{"compound": "HInO2", "space_group": "Pa-3", "system": "started as Pa-3", "method": "DFT (LDA)", "energy relative to the Pmn21 phase [meV per atom]": 28.35}
{"compound": "ordered ScAl0.5Ga0.5O3", "space_group": "Cm, No. 8", "system": "(010) biaxial strain, ε = -2.4%", "method": "rSCAN", "remark": "doubtful", "orientationally averaged effective hole mass (harmonic average) [m_0]": 1.601}
{"compound": "SrCaAl2O6", "space_group": "P4/mmm", "system": "at 9 GPa", "method": "DFT-PBEsol", "near-Fermi-level density of states (DOS, window half-width ≈ 0.2 eV) [states/eV per atom]": 0.634}
{"compound": "NbAg", "space_group": "P4/nmm", "method": "DFT-r2SCAN", "unit cell dimension a [Å]": 3.422, "cell parameter along the c axis [Å]": 6.118, "mass density [g/cm3]": 9.307, "average nearest-neighbor distance [Å]": 2.790, "shortest Ag–neighbor distance in the first coordination shell [Å]": 2.811, "longest center-to-vertex distance in the Ag coordination polyhedron [Å]": 3.422}
{"compound": "NbO4V", "space_group": "Cmmm, No. 65", "system": "(001) biaxial strain, ε = +3%", "method": "DFT-r2SCAN", "computed electronic band gap [eV]": 0.00}
{"compound": "MnNi6Pt", "space_group": "P4/mmm, No. 123", "system": "at a pressure of 20 GPa", "method": "DFT (LDA)", "net magnetization [Bohr magnetons per atom]": 0.67}
{"compound": "germanium(IV) oxide", "space_group": "Pccn, No. 56", "method": "RPBE", "remark": "doubtful: it includes the strain energy of another functional's geometry", "formation enthalpy [eV/atom]": -1.44, "expt.": "GeO2 (phase not stated): formation enthalpy = -138.7 kcal/mol (crystalline)"}
{"compound": "Cd6SSe2Te3", "space_group": "Cm, No. 8", "method": "PET-OMAD-S (machine-learned potential)", "cell volume per atom [Å³ per atom]": 30.5}
{"compound": "AsNbO4", "space_group": "Cmcm, No. 63", "method": "DFT-HSE06", "computed electronic band gap [eV]": 2.33}
{"compound": "ordered Hf0.6Zr0.2Ti0.2N", "space_group": "Imm2, No. 44", "system": "(001) biaxial strain, ε = -0.75%", "method": "SevenNet-l3i5 (machine-learned potential)", "energy relative to the unstrained structure [meV per atom]": 1.842, "avg. in-plane stress (+ = tension) [GPa]": -3.450}
{"compound": "ordered W0.5Mo0.5O3", "space_group": "Amm2, No. 38", "method": "vdW-DF-C09", "CBM effective mass [m_0]": 0.38}
{"compound": "MoNiSi", "space_group": "F-43m, No. 216", "method": "DFT-r2SCAN", "cell volume per atom [Å³ per atom]": 14.5}
{"compound": "ClFe2P", "space_group": "P4mm, No. 99", "system": "cell parameters taken from Mn2PCl", "method": "DFT-r2SCAN", "near-Fermi-level density of states (DOS, window half-width ≈ 0.4 eV) [states/eV per atom]": 1.028, "maximum local spin moment [μB]": 2.739}
{"compound": "BiCuO4Sm", "space_group": "I4mm, No. 107", "method": "DFT-PBE", "near-Fermi-level density of states (DOS, window half-width ≈ 0.2 eV) [states/eV per atom]": 0.729, "near-EF spin polarization [%]": 86.54, "maximum local spin moment [μB]": 4.947}
{"compound": "CsGaTe2", "space_group": "C2/c, No. 15", "method": "PW91", "computed minimum direct energy gap [eV]": 1.472}
{"compound": "Au2Cu2NaP4", "space_group": "P-3m1, No. 164", "method": "DFT (LDA)", "unit cell dimension a [Å]": 3.994, "cell parameter along the c axis [Å]": 11.93, "mass density [g/cm3]": 6.730, "average nearest-neighbor distance [Å]": 2.315}
{"compound": "Pd5Sc", "space_group": "F-43m, No. 216", "method": "DFT-PBE", "mass density [g/cm3]": 9.531, "average nearest-neighbor distance [Å]": 2.756, "unit cell dimension a [Å]": 7.381, "avg. NN distance at the Sc site (16 neighbors) [Å]": 3.095}
{"compound": "OPb6Se5", "space_group": "C2/m, No. 12", "system": "cell parameters taken from Pb6OS5", "method": "DFT-r2SCAN", "computed minimum direct energy gap [eV]": 0.437}
{"compound": "α-magnesium dihydride", "method": "DFT-PBE", "remark": "doubtful", "orientationally averaged effective hole mass (harmonic average) [m_0]": 1.114}
{"compound": "HfZrO4", "space_group": "Pmmn", "system": "-1% biaxial strain in the (001) plane", "method": "DFT-PBEsol", "unit cell dimension a [Å]": 3.533, "unit-cell parameter b [Å]": 3.534, "cell parameter along the c axis [Å]": 10.36, "mass density [g/cm3]": 8.573, "average nearest-neighbor distance [Å]": 2.057, "shortest Zr–neighbor distance in the first coordination shell [Å]": 2.062}
{"compound": "ordered Si0.5Sn0.5", "space_group": "P6_3mc, No. 186", "method": "PW91", "remark": "doubtful: the gap is so narrow that the bands may be crossed or inverted", "computed minimum direct energy gap [eV]": 0.137}
{"compound": "PbCdTe2", "space_group": "R-3m", "system": "-0.75% biaxial strain in the (0001) plane", "method": "r²SCAN+rVV10", "computed electronic band gap [eV]": 0.00}
{"compound": "AgCu2Sn", "space_group": "F-43m", "method": "DFT-PBE", "cell volume per atom [Å³ per atom]": 16.5}
{"compound": "Hf2GeSiO8", "space_group": "Cmm2", "method": "optB86b-vdW", "cell volume per atom [Å³ per atom]": 10.6}
{"compound": "alpha-anhydrous cadmium sulfate", "system": "(100) biaxial strain, ε = +2%", "method": "DFT-PBE", "cell volume per atom [Å³ per atom]": 13.4, "expt.": "unstrained CdSO4 (Pmn21): volume = 12.12 Å³/atom (diffraction)"}
{"compound": "ordered Hg0.25Cd0.75S0.5Se0.5", "space_group": "P3m1, No. 156", "method": "Stillinger-Weber (force field)", "G_VRH [GPa]": 31.78, "polycrystalline Young's modulus (Hill) [GPa]": 80.80, "elastic constant C11 [GPa]": 103.5, "elastic constant C12 [GPa]": 38.64, "elastic constant C13 [GPa]": 34.41, "elastic constant C33 [GPa]": 107.5}
{"compound": "Cu3Te2", "space_group": "P4mm, No. 99", "system": "(001) biaxial strain, ε = +4.5%", "method": "PET-OMat-S (machine-learned potential)", "cell volume per atom [Å³ per atom]": 20.6}
{"compound": "CGa2S", "space_group": "P3m1, No. 156", "system": "cell parameters taken from Al2CS", "method": "DFT (LDA)", "computed electronic band gap [eV]": 1.06}
{"compound": "ordered Mg0.25Cd0.75Te", "space_group": "P3m1, No. 156", "method": "PBE+D3", "cell volume per atom [Å³ per atom]": 34.1}
{"compound": "Mn4O3S3", "space_group": "R32, No. 155", "system": "(0001) biaxial strain, ε = +1.5%", "method": "DFT-r2SCAN", "maximum local spin moment [μB]": 4.309}
{"compound": "Mo3N4Ti", "space_group": "P2/m, No. 10", "system": "(001) biaxial strain, ε = +1.6%", "method": "SevenNet-l3i5 (machine-learned potential)", "energy relative to the unstrained structure [meV per atom]": 8.127, "avg. in-plane stress (+ = tension) [GPa]": 7.669}
{"compound": "ordered W0.5Mo0.5Se2", "space_group": "P-6m2, No. 187", "system": "(0001) plane strained biaxially by +3.6%, remaining dimensions unchanged", "method": "GFN1-xTB (tight binding)", "energy relative to the unstrained structure [meV per atom]": 26.45, "avg. in-plane stress (+ = tension) [GPa]": 5.698}